Computed values

Calculations on Ga2AlN3 (space group #156) (+2.4% biaxial strain in the (10-10) plane) with GGA-PBE yield a calculated bandgap energy of 1.8 eV. Experiment gives Ga2AlN3 (alloy, P63mc) a band gap of 4.09 eV (film, photoluminescence peak). With PET-MAD-S 1.6 (machine-learned potential), we obtain for K2Mg2PSb (space group #156) an elastic constant C44 of 6.15 GPa and a Hill-averaged Poisson ratio of 0.274.